Calculated properties

crystal	symmetry	case	theory	cell volume per atom [Å3/atom]	experimental value
hexagonal diamond Si	P63/mmc	-0.5% uniaxial strain along [0001]	DFT (r2SCAN)	20.0	unstrained Si (Fd-3m): volume 20.02 Å³/atom (298 K, diffraction)
Zr2Fe2Al	Immm	-3% uniaxial strain along [100]	SevenNet-l3i5 (machine-learned potential)	16.1	-
Cu₄Ge₂SSeTe₄	Cm, No. 8	-	PET-OMAD-S (machine-learned potential)	24.0	-
MgHgGe2P4	I-4	-	AM05	22.3	-